Relaxed structures from a DFT study of Be on Mo's site in MoSe2 (P63/mmc)

They can include metastable forms and reference structures, such as a clean host or a free molecule. Learned potentials proposed many of the starting structures, and made any amorphous part.

A periodic cell (BeMo17Se36, net moment 2 μB), relaxed in DD-RSH-CAM:
54
Lattice="9.916 0 0 4.958 8.5875 0 0 0 13.0926" pbc="T T T"
Se 3.276 3.803 1.54
Se 8.283 6.692 1.527
Se 1.741 0.877 1.551
Se 5.083 0.953 1.583
Se 6.617 3.785 1.608
Se 9.897 3.941 1.555
Se 4.932 6.693 1.607
Se 11.628 6.789 1.579
Se 8.649 1.173 2.006
Mo 3.337 1.832 3.128
Mo 11.52 4.837 3.132
Mo 4.928 4.748 3.211
Mo 8.226 4.837 3.205
Mo 6.646 7.563 3.202
Mo 9.929 7.639 3.211
Mo 6.598 1.917 3.317
Mo 13.221 7.611 3.317
Be 9.646 1.77 4.023
Se 1.633 0.91 4.803
Se 3.21 3.761 4.76
Se 9.872 3.834 4.815
Se 4.899 0.939 4.869
Se 6.584 3.849 4.879
Se 4.974 6.635 4.878
Se 11.526 6.636 4.874
Se 8.275 6.69 4.873
Se 8.075 0.839 5.15
Se 3.311 1.913 8.191
Se 6.61 1.917 8.192
Se 9.925 1.913 8.184
Se 4.959 4.772 8.195
Se 8.267 4.776 8.19
Se 11.576 4.773 8.19
Se 6.616 7.634 8.191
Se 9.921 7.637 8.192
Se 13.23 7.628 8.192
Mo 1.662 0.96 9.825
Mo 4.967 0.963 9.829
Mo 8.274 0.962 9.818
Mo 3.312 3.822 9.833
Mo 6.62 3.825 9.83
Mo 9.925 3.824 9.824
Mo 4.968 6.685 9.832
Mo 8.272 6.686 9.829
Mo 11.58 6.685 9.828
Se 3.308 1.906 11.467
Se 6.623 1.909 11.462
Se 9.919 1.91 11.458
Se 4.963 4.772 11.466
Se 8.272 4.772 11.463
Se 11.568 4.774 11.466
Se 6.616 7.64 11.464
Se 9.925 7.638 11.462
Se 13.227 7.643 11.462

A periodic cell (BeMo17Se36, net moment 4 μB), relaxed in DD-RSH-CAM with forces of up to 0.14 eV/Å left:
54
Lattice="9.916 0 0 4.958 8.5875 0 0 0 13.0926" pbc="T T T"
Se 4.939 0.935 1.599
Se 3.275 3.801 1.648
Se 6.609 3.814 1.639
Se 4.954 6.669 1.638
Se 8.271 6.688 1.608
Se 11.543 6.686 1.598
Se 1.616 0.933 1.675
Se 8.307 0.973 1.744
Se 9.891 3.816 1.667
Mo 3.337 1.872 3.274
Mo 6.527 1.891 3.262
Be 10.442 2.258 3.291
Mo 4.939 4.753 3.269
Mo 8.243 4.828 3.273
Mo 11.557 4.828 3.273
Mo 6.644 7.581 3.272
Mo 9.914 7.636 3.269
Mo 13.168 7.563 3.263
Se 8.342 0.992 4.749
Se 1.636 0.928 4.885
Se 4.953 0.935 4.937
Se 3.279 3.804 4.897
Se 6.609 3.808 4.897
Se 9.895 3.832 4.891
Se 4.95 6.67 4.899
Se 8.274 6.689 4.935
Se 11.549 6.694 4.938
Se 3.295 1.902 8.178
Se 6.603 1.9 8.178
Se 9.906 1.902 8.178
Se 4.947 4.764 8.18
Se 8.254 4.764 8.179
Se 11.558 4.764 8.178
Se 6.599 7.627 8.179
Se 9.907 7.628 8.182
Se 13.213 7.63 8.178
Mo 1.646 0.952 9.815
Mo 4.953 0.954 9.816
Mo 8.259 0.953 9.816
Mo 3.298 3.813 9.816
Mo 6.606 3.813 9.815
Mo 9.91 3.814 9.815
Mo 4.952 6.678 9.817
Mo 8.256 6.676 9.816
Mo 11.565 6.676 9.816
Se 9.907 7.627 11.45
Se 3.293 1.901 11.454
Se 6.604 1.901 11.454
Se 9.906 1.902 11.453
Se 4.947 4.763 11.451
Se 8.253 4.763 11.452
Se 11.558 4.764 11.453
Se 6.601 7.628 11.453
Se 13.212 7.629 11.454

A periodic cell (BeMo17Se36, charge -1, net moment 1 μB), relaxed in DD-RSH-CAM with forces of up to 0.13 eV/Å left:
54
Lattice="9.916 0 0 4.958 8.5875 0 0 0 13.0926" pbc="T T T"
Se 8.279 6.691 1.531
Se 1.737 0.872 1.572
Se 5.081 0.954 1.586
Se 3.262 3.797 1.554
Se 6.617 3.787 1.617
Se 9.893 3.955 1.558
Se 4.925 6.689 1.613
Se 11.625 6.792 1.585
Se 8.667 1.184 2.033
Mo 3.344 1.821 3.14
Mo 11.507 4.849 3.141
Mo 4.928 4.744 3.216
Mo 8.22 4.848 3.213
Mo 6.647 7.537 3.213
Mo 9.923 7.642 3.217
Mo 6.598 1.919 3.318
Mo 13.223 7.601 3.322
Be 9.671 1.781 4.025
Se 1.639 0.904 4.807
Se 3.199 3.758 4.76
Se 9.872 3.841 4.818
Se 4.909 0.94 4.877
Se 6.583 3.846 4.878
Se 4.971 6.628 4.88
Se 11.526 6.643 4.881
Se 8.275 6.688 4.889
Se 8.097 0.849 5.146
Se 3.31 1.912 8.182
Se 6.611 1.917 8.184
Se 9.925 1.913 8.176
Se 4.957 4.771 8.187
Se 8.267 4.775 8.182
Se 11.575 4.773 8.182
Se 6.615 7.634 8.182
Se 9.921 7.638 8.184
Se 13.23 7.629 8.183
Mo 1.662 0.96 9.818
Mo 4.966 0.963 9.822
Mo 8.274 0.962 9.81
Mo 3.31 3.82 9.826
Mo 6.619 3.824 9.823
Mo 9.924 3.824 9.818
Mo 4.967 6.684 9.824
Mo 8.271 6.686 9.822
Mo 11.579 6.685 9.821
Se 3.308 1.905 11.463
Se 6.623 1.909 11.456
Se 9.92 1.91 11.454
Se 4.961 4.771 11.46
Se 8.27 4.772 11.457
Se 11.569 4.774 11.461
Se 6.615 7.639 11.459
Se 9.925 7.638 11.457
Se 13.228 7.643 11.456

A periodic cell (BeMo17Se36, charge +1, net moment 3 μB), relaxed in DD-RSH-CAM with forces of up to 0.17 eV/Å left:
54
Lattice="9.916 0 0 4.958 8.5875 0 0 0 13.0926" pbc="T T T"
Se 1.752 0.896 1.562
Se 3.338 3.834 1.641
Se 9.921 3.938 1.565
Se 8.306 6.703 1.6
Se 11.595 6.734 1.648
Se 5.011 0.949 1.651
Se 6.639 3.791 1.684
Se 4.943 6.705 1.678
Se 8.452 1.06 2.002
Be 10.363 2.167 2.912
Mo 3.349 1.902 3.258
Mo 4.972 4.774 3.31
Mo 11.583 4.811 3.256
Mo 8.249 4.86 3.28
Mo 6.665 7.57 3.266
Mo 9.92 7.638 3.297
Mo 6.532 1.905 3.377
Mo 13.182 7.556 3.383
Se 1.532 0.972 4.76
Se 9.865 3.73 4.771
Se 3.282 3.804 4.905
Se 4.887 0.938 4.98
Se 8.141 0.871 5.037
Se 6.638 3.838 4.958
Se 11.514 6.622 4.984
Se 4.996 6.681 4.959
Se 8.275 6.7 4.962
Se 3.305 1.911 8.172
Se 6.618 1.907 8.169
Se 9.923 1.913 8.175
Se 4.96 4.772 8.171
Se 8.273 4.772 8.171
Se 11.57 4.769 8.171
Se 6.615 7.641 8.173
Se 9.919 7.637 8.173
Se 13.226 7.64 8.168
Mo 1.66 0.963 9.814
Mo 4.968 0.964 9.804
Mo 8.274 0.961 9.806
Mo 3.314 3.823 9.806
Mo 6.621 3.822 9.802
Mo 9.925 3.822 9.813
Mo 4.966 6.687 9.804
Mo 8.271 6.686 9.806
Mo 11.58 6.686 9.803
Se 3.314 1.913 11.444
Se 6.617 1.91 11.442
Se 9.916 1.909 11.449
Se 4.964 4.773 11.44
Se 8.262 4.774 11.441
Se 11.577 4.777 11.442
Se 6.612 7.631 11.441
Se 9.924 7.637 11.438
Se 13.225 7.638 11.442
